DFT results

Task: estimate the HSE06 result for SrLaNbVO6 (Pc, No. 7).
Answer: computed smallest valence-to-conduction band separation at the same k-point 2.05 eV and mass density 6.07 g/cc

Q: What does r2SCAN give for Ba4Bi2Te (I-42d) (no spin)?
A: The computed smallest valence-to-conduction band separation at the same k-point is 1.26 eV.

Q: What does PBE give for Dy2SF4 (Immm, No. 71) (remark: 4f levels left out)?
A: The computed smallest valence-to-conduction band separation at the same k-point is 3.38 eV.

Task: estimate the HSE06 result for BaAu2P4 (Fddd).
Answer: computed smallest valence-to-conduction band separation at the same k-point 1.08 eV

Q: What does r2SCAN give for Gd3FeO6 (Cmc2_1, No. 36)?
A: The computed smallest valence-to-conduction band separation at the same k-point is 2.84 eV.

Task: estimate the HSE06 result for Sr2LuPaO6 (P2_1/c, No. 14).
Answer: computed smallest valence-to-conduction band separation at the same k-point 5.20 eV

Task: estimate the PBE result for Sr3TaCuAs4 (C2, No. 5).
Answer: computed smallest valence-to-conduction band separation at the same k-point 0.77 eV

Q: What does r2SCAN+U give for CsCoO2 (I4_122, No. 98)?
A: The computed smallest valence-to-conduction band separation at the same k-point is 1.61 eV.

Q: What does r2SCANh give for Y3CuSiS7 (P6_3, No. 173)?
A: The computed smallest valence-to-conduction band separation at the same k-point is 2.91 eV, the mass density is 4.02 g/cc and the energy relative to competing phases is -29 meV per atom.
Experiment gives Y3CuSiS7 (P63) a density of 4.069 g/cm³ (hexagonal, X-ray density).

Task: estimate the PBE0 result for zinc hexafluorostannate (ZnSnF6) (R-3, No. 148).
Answer: computed smallest valence-to-conduction band separation at the same k-point 7.11 eV, mass density 4.26 g/cc and energy relative to competing phases -92 meV per atom

Task: estimate the HSE06 result for Re3PS3 (P-1).
Answer: computed smallest valence-to-conduction band separation at the same k-point 1.10 eV

Q: What does r2SCAN+U give for Cs4Rb3Fe2F11 (I4/mmm, No. 139)?
A: The computed smallest valence-to-conduction band separation at the same k-point is 3.16 eV.

Q: What does HSE06 give for LiGe2N3 (Cmc2_1, No. 36)?
A: The computed smallest valence-to-conduction band separation at the same k-point is 4.38 eV.
As measured, it has a band gap of 3.9 eV (powder, diffuse reflectance).

Task: estimate the r2SCAN0 result for GaTaF6 (Fm-3m, No. 225).
Answer: computed smallest valence-to-conduction band separation at the same k-point 6.61 eV, mass density 3.24 g/cc and energy relative to competing phases 48 meV per atom

Task: estimate the HSE06 result for dipotassium tetrafluorozincate (K2ZnF4) (Fd-3m, No. 227).
Answer: computed smallest valence-to-conduction band separation at the same k-point 7.30 eV

Task: estimate the r2SCAN result for CuPN2 (R-3m, No. 166).
Answer: computed smallest valence-to-conduction band separation at the same k-point 1.08 eV